Calculated properties

cubic AlPt₃, biaxial ε∥ = -0.8%, (001) plane
functional: MEAM (force field)
strain-induced change in total energy: 1.646 meV/atom
mean in-plane stress (negative in compression): -2.325 GPa

Pb₂AsVO₆ (P4/mmm)
functional: PET-OMat-S (machine-learned potential)
incompressibility: 155 GPa

HgCuAgI₄ (P222)
functional: GFN1-xTB (tight binding)
mean atomic volume: 36 A^3/atom

GaInO₃ (R32)
functional: HSEsol
computed minimum direct energy gap: 3.387 eV
experiment: GaInO3 (β-Ga2O3 type, C2/m): band gap 3.3 eV (approximate)

Cd₂SeTe (R3̄m)
functional: GGA-PBE
remark: doubtful
mean atomic volume: 26 A^3/atom

NiPt2 (Fm-3m)
functional: revPBE
N(E) within ~0.2 eV of EF: 1.180 states/eV per atom
spin polarization P close to the Fermi level: -47.79 %
max. atomic spin moment ms: 0.970 μ_B

CrMn2S3 (C2/m)
functional: r²SCAN
computed bandgap energy: 0.0 eV

Zr₆CN₅ (P3̄m1)
functional: PET-MAD-S 1.6 (machine-learned potential)
remark: without LO-TO splitting
ω_max(Γ): 556 cm^-1

MoVSe4 (P-6m2), on the lattice of MoVS4
functional: rev-vdW-DF2
N(E) within ~0.2 eV of EF: 0.457 states/eV per atom
spin polarization P close to the Fermi level: -9.83 %
max. atomic spin moment ms: 0.416 μ_B

O2-CoLiO₂ (P6₃mc), biaxial ε∥ = -0.75%, (0001) plane
functional: GGA-PBEsol
mean atomic volume: 8 A^3/atom
experiment: unstrained CoLiO2 (R-3m): volume 8.06 Å³/atom (diffraction)

BiAgNa₂Sb₂ (P4̄m2)
functional: GGA-PBE
remark: doubtful
N(E) within ~0.2 eV of EF: 0.053 states/eV per atom

Ag₄AsH (R3̄m), in the Ag₄AsF lattice
functional: GGA-PBEsol
mean nearest-neighbour distance: 2.291 Å
mean distance d_avg of the 2 nearest atoms from the H site: 1.786 Å